| compound | symmetry | system | functional | remark | result | lab value |
|---|---|---|---|---|---|---|
| Fr₃KBrCl₃ | Amm2, No. 38 | - | DFT-HSE06 | - | average volume per atom 44.2 Å^3/atom | - |
| Hf₃VRh₄ | I4/mmm, No. 139 | - | DFT-PBEsol | - | density ρ 12.88 g/cm^3; mean nearest-neighbour (NN) spacing 2.764 Å; a-axis lattice constant 6.094 Å; lattice parameter c 6.927 Å; mean distance between the hafnium site and the 12 closest atoms 2.859 Å | - |
| KNaSr₂Cl₆ | R3, No. 146 | +1.5% uniaxial strain parallel to [112̄0] | PBEsol+D3(BJ) | - | calculated Eg^dir 5.369 eV | - |
| V5CdC2 | Immm | - | PET-OMat-S (machine-learned potential) | - | G_Hill 66.74 GPa; Young's modulus (Voigt–Reuss–Hill average) 178.2 GPa; polycrystalline Poisson's ratio ν (Hill average) 0.335; isotropic aggregate VP 6.349 km s⁻¹; polycrystalline transverse sound velocity 3.165 km s⁻¹; θD from the mean sound velocity 459.4 K | - |
| Mn₂Au₄Ni₃ | C2/m, No. 12 | - | DFT-HSE06 | - | net magnetization 1.32 μB/atom | - |
| Mg₄CdHgS₆ | P1, No. 1 | keeping the Mg₄CdHgSe₆ lattice | DFT-HSE06 | - | calculated Eg^dir 2.626 eV | - |
| YbLa₂O₄I | P4/mmm, No. 123 | +1% (001) biaxial strain | DFT-HSE06 | 4f levels left out | calculated Eg^dir 3.936 eV; strain energy Es 2.530 meV per atom; average in-plane stress (tensile positive) 1.976 GPa | - |
| Ca2PtAu | Amm2 | +1.2% uniaxial strain along [100] | DFT-r2SCAN | - | lowest ω_opt(Γ) (< 0 if imaginary) 66.84 cm-1 | - |
| Sn3Pb3STe5 | Cm | -2.4% biaxial strain in the (001) plane, other dimensions held | DFT-HSE06 | - | calculated Eg^dir 0.607 eV; average in-plane stress (tensile positive) -2.331 GPa | - |
| AgCo₅Al₆ | Cmmm, No. 65 | - | DFT-r2SCAN | doubtful | formation energy from the elements -0.41 eV/atom | - |
| AsCl₅ | C2/m, No. 12 | at a pressure of 1 GPa | GW (G₀W₀@r²SCAN) | - | calculated electronic band gap 3.05 eV | - |
| Nb₂Co₂SiGe | P4̄m2, No. 115 | - | WC | doubtful: it includes the strain energy of another functional's geometry | formation energy from the elements -0.65 eV/atom | - |
| Zr₃TiS | Pm3̄m, No. 221 | - | MACE-MPA-0 (machine-learned potential) | without LO-TO splitting | ω_max(Γ) 403 cm-1 | - |
| TiZnCd₂ | P4/mmm, No. 123 | - | SevenNet-l3i5 (machine-learned potential) | - | G_Hill 24.44 GPa; Young's modulus (Voigt–Reuss–Hill average) 66.33 GPa; elastic stiffness coefficient c11 95.68 GPa; elastic stiffness coefficient c12 67.74 GPa; elastic stiffness coefficient c13 66.29 GPa; elastic stiffness coefficient c33 104.6 GPa | - |
| AuGaSeTe | R3m, No. 160 | keeping the TlGaSeTe lattice | HISS+SOC | - | calculated electronic band gap 0.00 eV | - |
| Ta₃WB₃ | R3m, No. 160 | +1.5% uniaxial strain parallel to [0001] | DFT-r2SCAN | - | average volume per atom 13.0 Å^3/atom | - |
| Ca2SnN2 | C2/m | - | DFT-PBEsol | - | lowest ω_opt(Γ) (< 0 if imaginary) -94.83 cm-1 | - |
| wurtzite CdTe | - | - | Stillinger-Weber (force field) | - | average volume per atom 34.0 Å^3/atom | CdTe (F-43m): volume 34.01 Å³/atom (diffraction) |
| Mg₂SnSiAs₄ | I4̄2m, No. 121 | - | PET-MAD-S 1.6 (machine-learned potential) | - | G_Hill 26.83 GPa; Young's modulus (Voigt–Reuss–Hill average) 69.34 GPa; elastic stiffness coefficient c11 74.75 GPa; elastic stiffness coefficient c12 46.71 GPa; elastic stiffness coefficient c13 42.04 GPa; elastic stiffness coefficient c33 89.81 GPa | - |
| PbHg₂SeTe₂ | I4/mmm, No. 139 | - | MACE-MPA-0 (machine-learned potential) | without LO-TO splitting | ω_max(Γ) 77 cm-1 | - |
| chalcopyrite CdSiP₂ | - | -2.4% uniaxial strain parallel to [110] | PET-OMat-S (machine-learned potential) | - | average volume per atom 21.4 Å^3/atom | - |
| Sn₂BiScSe₂S₃ | Cm, No. 8 | +2.4% (001) biaxial strain | GLLB-SC | - | conduction-band effective mass 0.25 m_0 | - |
| TiC | P6̄m2, No. 187 | - | DFT-PBEsol | doubtful: the cell is unstable against strain in DFT | elastic stiffness coefficient c11 370.0 GPa; elastic stiffness coefficient c12 103.4 GPa; elastic stiffness coefficient c13 173.3 GPa; elastic stiffness coefficient c33 459.4 GPa; elastic stiffness coefficient c44 -75.24 GPa | - |
| C₁₀H₄F₂O₂Te | Pnma, No. 62 | - | rVV10 | - | incompressibility 14 GPa | - |